## Hf6FeZn2 in No. 189
DFT-r2SCAN results
g(EF): 1.09 per eV per atom

## BaVMoO6 in C2
r²SCAN+U results
V–O nearest-neighbor distance: 1.85 angstrom
Mo–O nearest-neighbor distance: 1.86 angstrom
Ba–O nearest-neighbor distance: 2.71 angstrom

## HfTi5Zn6 in No. 71
DFT-r2SCAN results
volume: 15.7 A^3/atom

## EuCo2Ga3 in No. 63
DFT-r2SCAN results
absorption cross section per unit volume of a small sphere in water from 400 to 700 nm: 15 μm²/μm³
absorption cross section per unit volume of a small sphere in water from 700 to 1350 nm: 4.9 μm²/μm³

## Cd2PdNpO6 in No. 12
r²SCAN+U results
volume: 13.9 A^3/atom

## Ni2RhInB in No. 123
DFT-r2SCAN results
g(EF): 0.62 per eV per atom

## Sc3AlSe6 in No. 36
DFT-HSE06 results
calculated lowest direct bandgap: 2.15 eV
calculated E_gap with SO coupling: 2.12 eV

## SrMgPdSn2 in P4/nmm
DFT-r2SCAN results
g(EF): 0.39 per eV per atom

## Ca2NiTe4O10Cl2 in No. 2
r²SCAN+U results
stiffness matrix element C11: 110 GPa
stiffness matrix element C12: 35.8 GPa
stiffness matrix element C13: 39.5 GPa
stiffness matrix element C22: 87.3 GPa
stiffness matrix element C23: 30.4 GPa
stiffness matrix element C33: 62.7 GPa

## Sr2AuGe in No. 11
DFT-r2SCAN results
occupation n_5d per Au atom: 9.8
occupied Au 5d band centre relative to EF: -4.65 eV
occupation n_4s per Ge atom: 1.7
occupied Ge 4s band centre relative to EF: -8.01 eV
occupation n_4p per Ge atom: 4.0
occupied Ge 4p band centre relative to EF: -1.61 eV

## CaLa3VO8 in No. 63
r²SCAN + SOC results
valence-band spin splitting Δv: 0.00 meV
valence-band spin-splitting constant: 0.00 eV Å
conduction-electron spin splitting: 0.00 meV
SOC-induced spin-splitting parameter α (conduction band): 0.00 eV Å

## Gd3MgPdCd2Ga2 in No. 38
DFT-r2SCAN results
magnetic polarization J: 1.29 T
Fermi-level spin polarization: -27 %

## K2AgP in No. 63
r²SCAN+rVV10 results
volume: 27.4 A^3/atom
lab value: volume 28.14 Å³/atom (diffraction)

## KNaSmTaO5 in No. 129
DFT-r2SCAN results
electron effective mass in the ab plane: 0.76 m_e
me* along c: 1.6 m_e

## C10H10O3 in No. 2
r²SCAN+rVV10 results
electron DOS effective mass: 4.1 m_e
300 K effective density of conduction-band states NC: 2.1e+20 per cm³
energy offset of the second conduction band from the first: 0.07 eV
hole mass: 2.6 m_e
hole density-of-states effective mass: 4.4 m_e
valence band effective density of states Nv at 300 K: 2.3e+20 per cm³

## YCoB2 in No. 62
DFT-r2SCAN results
average partial charge on yttrium by Bader partitioning: 1.63 e
average partial charge on cobalt by Bader partitioning: -0.15 e
average partial charge on boron by Bader partitioning: -0.74 e

## MnCr2Te4 in No. 227
r²SCAN+rVV10 results
bulk-to-shear modulus ratio: 2.68
speed of longitudinal sound waves: 3.84 km s⁻¹
shear-wave speed cs: 1.92 km s⁻¹
average elastic wave velocity vm: 2.15 km s⁻¹
θD: 213 K
lower limit of lattice thermal conductivity: 0.48 W/mK

## CsCo2MnBr8 in No. 148
r²SCAN+U+rVV10 results
magnetic moment per atom: 0.17 μ_B/atom

## VS3 in No. 11
r²SCAN+rVV10 results
⟨V_Bader⟩(V): 8.9 Å^3
⟨V_Bader⟩(S): 20.8 Å^3

## YPt2Ga2 in No. 129
DFT-r2SCAN results
Pt–Ga nearest-neighbor distance: 2.44 angstrom
Y–Pt nearest-neighbor distance: 3.13 angstrom

## Sm2SeCl4 in No. 15
r²SCAN+rVV10 shifted to the HSE06 gap results
static refractive index n(0): 2.12
ion-clamped dielectric constant: 4.48
real part of the complex refractive index at 589 nm: 2.19
optical birefringence (λ → ∞): 0.082
Δn(589 nm): 0.099
Abbe coefficient: 21

## ZrAu2Zn in No. 225
DFT-r2SCAN results
ε″ (interband, 3 eV): 13
ε″ (interband, 5 eV): 9.9

## Li4CuWO6 in No. 5
DFT-HSE06 results
calculated E_gap: 3.41 eV

## PtCuAl in No. 43
DFT-r2SCAN results
Cu–Al nearest-neighbor distance: 2.57 angstrom
Pt–Al nearest-neighbor distance: 2.58 angstrom